Computed values

compound; space group; system; lab value; method; remark; result
MgCu12Bi11GdSr11S36; Pm, no. 6; -; -; r2SCAN; -; "density 5.51 g cm⁻³; crystal binding energy relative to isolated atoms 3.92 eV atom⁻¹"
InCuSiS4; I-4, no. 82; -; -; r²SCAN+rVV10; -; bulk modulus K 53 GPa
PtRbCs; P63/mmc, no. 194; -; -; r²SCAN+rVV10; -; formation enthalpy -0.03 eV atom⁻¹
Nb3V5O20; P4; (110) surface; -; HSE06, as a correction to r²SCAN; a learned potential puts a cut that couldn't be used 0.47 J/m² lower; "ionization energy (HSE06) 8.88 eV; electron affinity χ calculated with HSE06 5.91 eV"
In2Te2S; Imm2, no. 44; -; -; r²SCAN+rVV10; -; "donor level depth E_C − E_D (hydrogenic model) 14.8 meV; a_B* of a hydrogen-like donor 39.9 Å; effective static dielectric constant seen by a point charge 12.2"
SnMgP2; Pna21, no. 33; (010) surface plane; -; r2SCAN; -; γ_surf 0.71 J/m²
Ta2Ag; C2/m; (001) surface, slab: large; -; RPBE; -; DFT (RPBE) adsorption energy for O* 1.88 eV
AcBa2SF5; P4/nmm, no. 129; (102) surface plane; -; r2SCAN; -; γ_surf 0.51 J/m²
BaLiN; P42/mmc, no. 131; -; -; r2SCAN; -; formation enthalpy -0.49 eV atom⁻¹
Y2HgMn4Te4O24; P-1; -; -; r²SCAN+U; -; "site magnetic moment (max.) 2.56 μ_B; volume magnetization μ_0M 0.00 T; lowest energy among non-FM spin configurations, referenced to FM -1 meV per magnetic atom"
Li3VSe4; I-42m; -; -; r²SCAN+rVV10; -; formation enthalpy -1.05 eV atom⁻¹
Mg3ZrS4; P63/mmc; -; -; r2SCAN; -; "shear elastic modulus 63 GPa; elastic modulus 154 GPa"
InBiY2S6; Ibca, no. 73; -; -; r2SCAN; -; "shear elastic modulus 23 GPa; elastic modulus 63 GPa"
TaIn4Ni8Te8; P63/mmc, no. 194; (10-11) surface plane, no spin; -; r²SCAN+rVV10; -; γ_surf 0.97 J/m²
Ta5Mn2S10; C2221, no. 20; -; -; r²SCAN+rVV10; -; formation enthalpy -1.28 eV atom⁻¹
NiPa; Cmcm, no. 63; (111) surface plane, no spin; -; r2SCAN; -; γ_surf 1.67 J/m²
BaLaCuTiO6; P4/mmm; -; -; r2SCAN; -; bulk modulus K 164 GPa
Ti2O3F2; Cmmm; -; -; r2SCAN; -; formation enthalpy -3.44 eV atom⁻¹
CaIn2O4; Fd-3m; interstitial H; -; r²SCAN, against HSE06's band edges; -; E_f(H_i⁺) at the VBM referenced to H2(g) -1.45 eV
Lu2ThC5N10; Pmmm, no. 47; -; -; r2SCAN; -; volume 15.4 Å3/atom
GaC2H6TeBr; P1, no. 1; -; -; r²SCAN+rVV10; -; volume 14.8 Å3/atom
GaCo3FeTi2Ge; P3m1, no. 156; -; -; r2SCAN; -; volume 13.3 Å3/atom
Ni4Co2Ac3B6C3; I4/mmm, no. 139; (116) surface plane, no spin; -; PBEsol; -; γ_surf 1.34 J/m²
PdBe4Zn; F-43m; -; -; r2SCAN; -; volume 9.7 Å3/atom
Sn7Hf3O20; P2/m, no. 10; -; -; HSE06; -; formation enthalpy -2.26 eV atom⁻¹
Sn8PdSr15O32; Pm, no. 6; (110) surface plane; -; r2SCAN; may be polar; γ_surf 1.11 J/m²
Zn2Pd2Mg; P-3m1, no. 164; -; -; HSE06; -; formation enthalpy -0.53 eV atom⁻¹
Hf2ScSr2ON4; R3m, no. 160; -; -; r2SCAN; -; volume 13.5 Å3/atom
TaCuO3; R-3c, no. 167; -; band gap 2.23 eV (powder, diffuse reflectance); HSE06; -; "calculated E_g (direct) 2.16 eV; calculated E_g (with SOC) 2.07 eV"
barium cerium oxide (BaCeO3); Pnma, no. 62; (100) surface plane; -; r2SCAN; -; γ_surf 0.91 J/m²
Pd13MgCa2Si2; I4mm, no. 107; -; -; r2SCAN; -; net magnetic moment μ 0.00 μB/atom
ordered AcGa0.5Al0.5O3; Fm-3m, no. 225; start: r²SCAN; -; G0W0@r²SCAN; -; "minimum direct band gap E_g (G0W0 on r2SCAN) 6.10 eV; difference between the direct and fundamental band gaps (G0W0 from r2SCAN) 0.00 eV"